compound  symmetry  case  method  remark  calculated direct gap Eg,dir [eV]  experiment
ordered In0.5Al0.5Sb  R3m  -2% uniaxial strain along [0001]  HSE06@PBE  -  0.873  -
TeSe2  P43212  +1% biaxial strain in the (110) plane  HSE03  doubtful: the step to a band edge, which was taken from another method's bands, may not hold here  1.377  -
luzonite-type In0.25Ga0.75As  -  -1.2% biaxial strain in the (001) plane  PBEsol  doubtful: the gap is so narrow that the bands may be crossed or inverted  0.116  In0.25Ga0.75As (alloy, F-43m): band gap = 1.18 eV (film, strained on GaAs, optical measurement)
SrAl2ZrO6  R32  -  HSE06@PBE  -  5.564  -
LuScSi2O7  C2/c  -  HSE06  -  6.507  -
MgO  -  at 6 GPa  PBE0@PBE  -  7.684  MgO (rocksalt, Fm-3m) at ambient pressure: band gap = 7.67 eV (direct)
ordered Cd0.5Mg0.5S  P3m1  -  HSE06@PBE  -  2.963  -
YTaO4  P-4m2  at 1.5 GPa  HSE06@PBE  -  4.783  YTaO4 (C2/c) at ambient pressure: band gap = 5.0 eV (transmittance)
ordered Sn0.5Ge0.25Si0.25O2  P2/m  +2.25% biaxial strain in the (001) plane  HSE06@PBE  -  2.620  -
HfSnS2Se2  P3m1  -  HSE06@PBE  -  2.039  -
ordered MoSe1.5Te0.5  -  2D sheet  r²SCAN  -  1.398  -
beta-Si3N4  -  -  PW91  -  4.561  Si3N4 (Fd-3m): band gap = 4.85 eV (powder, soft X-ray emission and absorption)